PBEsol predicts that SnSi3CGe3 (space group R3m, rhombohedral) has an electronic density of states near the Fermi level (within about 0.4 eV) of 0.052 states/eV per atom. r2SCAN gives substitutional indium on the magnesium site (site 1 of 2) in ordered Mg0.8Cd0.2Ag (space group P4/mmm, tetragonal) (25% In doping) an electronic density of states near the Fermi level (within about 0.4 eV) of 0.245 states/eV per atom. r2SCAN predicts that a neutral antimony-site vacancy (8-fold site) in CaSb2 (space group P2_1/m, monoclinic) (simulation box of 24 atoms) has an electronic density of states near the Fermi level (within about 0.4 eV) of 0.256 states/eV per atom. PBE predicts that Bi substituting for Ta in HfTa2Nb4N7 (space group C2/m) (1 in 6) has an electronic density of states near the Fermi level (within about 0.4 eV) of 0.345 states/eV per atom. r2SCAN predicts that substitutional tin on the niobium site (site 1 of 5) in TaNb5N6 (space group Cm, monoclinic) (1 out of 15) has an electronic density of states near the Fermi level (within about 0.4 eV) of 0.229 states/eV per atom. PBE predicts that Zr4Co7Ge6 (space group Im-3m, cubic) has an electronic density of states near the Fermi level (within about 0.4 eV) of 0.533 states/eV per atom. optB88-vdW gives VMoN2 (space group P-6m2, hexagonal) (remark: doubtful: the average over energy may be far from the value at the Fermi level itself, and can even change the other way) an electronic density of states near the Fermi level (within about 0.4 eV) of 0.488 states/eV per atom. LDA gives Zn3Ti2Ge3 (space group C2/m) an electronic density of states near the Fermi level (within about 0.4 eV) of 0.406 states/eV per atom. WC gives substitutional phosphorus on the carbon site in Nb2SC MAX phase (space group P6_3/mmc, hexagonal) (1 out of 8) an electronic density of states near the Fermi level (within about 0.4 eV) of 0.488 states/eV per atom. PBE+D3(BJ) gives Hf3TaSSe7 (space group Cm, monoclinic) an electronic density of states near the Fermi level (within about 0.4 eV) of 0.289 states/eV per atom. LDA predicts that HfZr3Si3Ge (space group Pm, monoclinic) has an electronic density of states near the Fermi level (within about 0.4 eV) of 0.316 states/eV per atom. PBE predicts that Nb substituting for W in TaWSSe3 (space group P3m1) (11.1% Nb) has an electronic density of states near the Fermi level (within about 0.4 eV) of 0.403 states/eV per atom. optB88-vdW gives substitutional selenium on the sulfur site (site 3 of 3) in WReS3Te (space group P2_1/m, monoclinic) (1 out of 12) an electronic density of states near the Fermi level (within about 0.4 eV) of 0.384 states/eV per atom. PW91 predicts that Hf substituting for Mg in C15 MgZn2 (space group Fd-3m) (1 in 8) has an electronic density of states near the Fermi level (within about 0.4 eV) of 0.313 states/eV per atom. optB86b-vdW predicts that substitutional lead on the arsenic site in SrInAl2As (space group P3m1, trigonal) (1 out of 6) has an electronic density of states near the Fermi level (within about 0.4 eV) of 0.342 states/eV per atom. r2SCAN gives CoZnO2 (space group P-4m2, tetragonal) an electronic density of states near the Fermi level (within about 0.4 eV) of 0.045 states/eV per atom and a maximum atom-resolved spin moment of 2.315 μB. Experiment gives CuMnSb (F-43m) an ordered moment of 3.4 μB (for Mn, 10 K, time-of-flight neutron powder diffraction refinement). PBEsol gives CuMnSb (space group I-4m2, tetragonal) an electronic density of states near the Fermi level (within about 0.4 eV) of 0.433 states/eV per atom and a maximum atom-resolved spin moment of 3.778 μB. GFN1-xTB (tight binding) predicts that substitutional sulfur on the selenium site (next to 3 Mo) in TiMoSe4 (space group P-6m2, hexagonal) (1 out of 16) (remark: doubtful: it relaxed to a cell whose proportions differ from the given one's by over 8%) has an electronic density of states near the Fermi level (within about 0.4 eV) of 0.588 states/eV per atom. r2SCAN predicts that WTi3C4 (space group R-3m, rhombohedral) has an electronic density of states near the Fermi level (within about 0.4 eV) of 0.256 states/eV per atom. r2SCAN predicts that a neutral aluminum-site vacancy in ThAl3 (space group P6_3/mmc, hexagonal) (simulation box of 24 atoms) has an electronic density of states near the Fermi level (within about 0.4 eV) of 0.419 states/eV per atom. r2SCAN gives a neutral tantalum-site vacancy (site 1 of 2) in ordered Ta0.6Nb0.4C (space group R-3m, rhombohedral) (simulation box of 40 atoms) an electronic density of states near the Fermi level (within about 0.4 eV) of 0.290 states/eV per atom. PBE gives substitutional sulfur on the tellurium site (next to 3 Pt) in PtPdTe4 (space group P-3m1, trigonal) (1 out of 16) an electronic density of states near the Fermi level (within about 0.4 eV) of 0.423 states/eV per atom. LDA gives a neutral tantalum-site vacancy in TaWSe4 (space group P-6m2, hexagonal) (simulation box of 24 atoms) an electronic density of states near the Fermi level (within about 0.4 eV) of 0.286 states/eV per atom. r2SCAN predicts that Zr3C2N (space group P-31m, trigonal) has an electronic density of states near the Fermi level (within about 0.4 eV) of 0.309 states/eV per atom. PBE gives Mg6AlSn (space group P-6m2, hexagonal) an electronic density of states near the Fermi level (within about 0.4 eV) of 0.433 states/eV per atom. optB86b-vdW predicts that PdSe2 (space group Pa-3, cubic) has an electronic density of states near the Fermi level (within about 0.4 eV) of 0.591 states/eV per atom. PBEsol predicts that CaIn2 (space group P6_3/mmc, hexagonal) has an electronic density of states near the Fermi level (within about 0.4 eV) of 0.205 states/eV per atom. WC gives MnNiP (space group P-62m, hexagonal) an electronic density of states near the Fermi level (within about 0.4 eV) of 0.625 states/eV per atom, a DOS spin polarization near EF of -49.26 % and a maximum atom-resolved spin moment of 2.373 μB. PBE predicts that FeCoPtNi (space group P4/mmm, tetragonal) has an electronic density of states near the Fermi level (within about 0.4 eV) of 0.819 states/eV per atom, a DOS spin polarization near EF of -42.42 % and a maximum atom-resolved spin moment of 2.885 μB. LDA gives InGaAsSb (space group R3m) an electronic density of states near the Fermi level (within about 0.4 eV) of 0.116 states/eV per atom. PBE predicts that substitutional vanadium on the molybdenum site (site 1 of 2) in TiNb2Mo2N5 (space group P3m1, trigonal) (16.7% V doping) has an electronic density of states near the Fermi level (within about 0.4 eV) of 0.356 states/eV per atom. PBEsol predicts that substitutional boron on the carbon site (site 2 of 3) in Mo6C5 (space group C2/m, monoclinic) (1 out of 15) has an electronic density of states near the Fermi level (within about 0.4 eV) of 0.564 states/eV per atom.